{"compound": "AgBiFN", "space_group": "P3m1, No. 156", "method": "PBEsol+D3(BJ)", "N(E) within ~0.2 eV of EF [states/eV per atom]": 0.514, "⟨vF⟩ [10⁵ m/s]": 4.828}
{"compound": "SeTeZr", "system": "2D form, under an in-plane biaxial strain of -1%", "method": "DFT (PBEsol)", "N(E) within ~0.2 eV of EF [states/eV per atom]": 0.267}
{"compound": "MoReS₄", "system": "2D form", "method": "DFT (PBE)", "N(E) within ~0.2 eV of EF [states/eV per atom]": 0.491}
{"compound": "C15 CaIr2", "space_group": "Fd-3m", "method": "vdW-DF-cx", "N(E) within ~0.2 eV of EF [states/eV per atom]": 0.993}
{"compound": "CoP (cobalt monophosphide)", "space_group": "P6₃/mmc, No. 194", "method": "LAK", "N(E) within ~0.2 eV of EF [states/eV per atom]": 0.513, "⟨vF⟩ [10⁵ m/s]": 5.421}
{"compound": "FeCo2NiB2", "space_group": "Fmm2", "method": "DFT (PBEsol)", "N(E) within ~0.2 eV of EF [states/eV per atom]": 1.018, "spin polarisation near the Fermi level [%]": -47.63, "maximum local spin moment [μB]": 1.859}
{"compound": "layered perovskite distrontium ruthenate", "method": "DFT (PBEsol)", "N(E) within ~0.2 eV of EF [states/eV per atom]": 0.479}
{"compound": "MnFe4", "space_group": "I4/mmm", "method": "WC", "remark": "doubtful", "N(E) within ~0.2 eV of EF [states/eV per atom]": 0.921, "spin polarisation near the Fermi level [%]": 10.16, "maximum local spin moment [μB]": 2.393}
{"compound": "HfN₃TiZr", "space_group": "P3m1, No. 156", "method": "LAK", "N(E) within ~0.2 eV of EF [states/eV per atom]": 0.347}
{"compound": "CoAl (cobalt aluminide)", "space_group": "P2₁3, No. 198", "method": "DFT (PBE)", "N(E) within ~0.2 eV of EF [states/eV per atom]": 0.809}
{"compound": "CoSn₂ (cobalt distannide)", "space_group": "I4/mcm, No. 140", "system": "-1.5% (001) biaxial strain", "method": "DFT (PBEsol)", "N(E) within ~0.2 eV of EF [states/eV per atom]": 0.492, "strain energy per atom [meV atom⁻¹]": 6.591, "average in-plane normal stress (+ tensile, − compressive) [GPa]": -3.920}
{"compound": "HfSnTe₄", "space_group": "P3m1, No. 156", "method": "rev-vdW-DF2", "N(E) within ~0.2 eV of EF [states/eV per atom]": 0.381}
{"compound": "FeMn₂Ni₃", "space_group": "Pmmm, No. 47", "method": "DFT (PBE)", "N(E) within ~0.2 eV of EF [states/eV per atom]": 1.194, "spin polarisation near the Fermi level [%]": 37.63, "maximum local spin moment [μB]": 2.363}
{"compound": "K₂O₄PbSi", "space_group": "Pmmm, No. 47", "method": "DFT (r2SCAN)", "N(E) within ~0.2 eV of EF [states/eV per atom]": 0.240}
{"compound": "PbTe₂Zn", "space_group": "R3̄m, No. 166", "system": "in the unit cell of PbCdTe₂", "method": "DFT (LDA)", "remark": "doubtful", "N(E) within ~0.2 eV of EF [states/eV per atom]": 0.153}
{"compound": "Li₂Si₂Sr", "space_group": "I4/mmm, No. 139", "method": "r2SCAN+D4", "N(E) within ~0.2 eV of EF [states/eV per atom]": 0.345}
{"compound": "O₄TaTi", "space_group": "R3̄m, No. 166", "method": "BLYP", "N(E) within ~0.2 eV of EF [states/eV per atom]": 0.686, "spin polarisation near the Fermi level [%]": 91.62, "maximum local spin moment [μB]": 0.790}
{"compound": "ZrV2", "space_group": "I4/mmm", "system": "on the lattice of ZrTa2", "method": "DFT (PBEsol)", "N(E) within ~0.2 eV of EF [states/eV per atom]": 1.400}
{"compound": "ZrTi3Si3Ge", "space_group": "Pm", "system": "+0.8% biaxial strain in the (001) plane", "method": "DFT (PBEsol)", "N(E) within ~0.2 eV of EF [states/eV per atom]": 0.294, "strain energy per atom [meV atom⁻¹]": 1.601, "average in-plane normal stress (+ tensile, − compressive) [GPa]": 2.147}
{"compound": "B2 lithium auride", "system": "[001], [110] shear strain component = +4.5%", "method": "DFT (PBE)", "N(E) within ~0.2 eV of EF [states/eV per atom]": 0.250}
{"compound": "NbAg", "space_group": "Pmma", "system": "on the lattice of MoAg", "method": "DFT (PBE)", "N(E) within ~0.2 eV of EF [states/eV per atom]": 0.579, "⟨vF⟩ [10⁵ m/s]": 4.786}
{"compound": "bcc cobalt", "method": "BLYP", "N(E) within ~0.2 eV of EF [states/eV per atom]": 1.597, "⟨vF⟩ [10⁵ m/s]": 3.047, "spin polarisation near the Fermi level [%]": -82.08, "maximum local spin moment [μB]": 1.848, "observed": "Co (Im-3m): ordered moment 1.7 μB (film, for Co)"}
{"compound": "CoNiSi", "space_group": "F4̄3m, No. 216", "method": "DFT (PBEsol)", "N(E) within ~0.2 eV of EF [states/eV per atom]": 1.531, "⟨vF⟩ [10⁵ m/s]": 1.995, "spin polarisation near the Fermi level [%]": -64.88, "maximum local spin moment [μB]": 1.179}
{"compound": "face-centered cubic cadmium", "method": "DFT (PBEsol)", "N(E) within ~0.2 eV of EF [states/eV per atom]": 0.375, "elastic stiffness coefficient c11 [GPa]": 89.48, "elastic stiffness coefficient c12 [GPa]": 47.90, "elastic stiffness coefficient c44 [GPa]": -2.19}
{"compound": "α-zirconium", "space_group": "P6₃/mmc, No. 194", "system": "[0001], [11̄00] shear strain component = +3.38%", "method": "DFT (r2SCAN)", "N(E) within ~0.2 eV of EF [states/eV per atom]": 0.852, "⟨vF⟩ [10⁵ m/s]": 3.659}
{"compound": "NiO (nickel oxide)", "system": "2D form", "method": "MS2", "remark": "doubtful: the run may have ended in a false, metastable or unconverged electronic or spin state", "N(E) within ~0.2 eV of EF [states/eV per atom]": 0.624, "spin polarisation near the Fermi level [%]": -45.76, "maximum local spin moment [μB]": 0.945}
{"compound": "Sn2Si3Ge5", "space_group": "Cm", "system": "-1.2% biaxial strain in the (100) plane", "method": "DFT (PBEsol)", "remark": "doubtful", "N(E) within ~0.2 eV of EF [states/eV per atom]": 0.031}
{"compound": "AsNbPTa", "space_group": "Imm2, No. 44", "system": "-3.6% (010) biaxial strain", "method": "SCAN", "N(E) within ~0.2 eV of EF [states/eV per atom]": 0.142, "strain energy per atom [meV atom⁻¹]": 40.12, "average in-plane normal stress (+ tensile, − compressive) [GPa]": -11.18}
{"compound": "Nb₂W₃", "space_group": "Fmmm, No. 69", "system": "in the unit cell of W₃Mo₂", "method": "DFT (LDA)", "N(E) within ~0.2 eV of EF [states/eV per atom]": 0.504}
{"compound": "bcc molybdenum", "method": "LAK", "N(E) within ~0.2 eV of EF [states/eV per atom]": 0.533, "⟨vF⟩ [10⁵ m/s]": 8.226}
{"compound": "Ag₅CuSn₂", "space_group": "Pmm2, No. 25", "system": "-0.75% strain applied along the [100] axis", "method": "DFT (PBEsol)", "N(E) within ~0.2 eV of EF [states/eV per atom]": 0.276, "strain energy per atom [meV atom⁻¹]": 0.415, "uniaxial tensile stress (negative in compression) [GPa]": -0.787}
{"compound": "Al₃Co", "space_group": "Pm3̄m, No. 221", "system": "-1.5% strain applied along the [111] axis", "method": "DFT (r2SCAN)", "N(E) within ~0.2 eV of EF [states/eV per atom]": 0.325, "strain energy per atom [meV atom⁻¹]": 1.979, "uniaxial tensile stress (negative in compression) [GPa]": -3.324}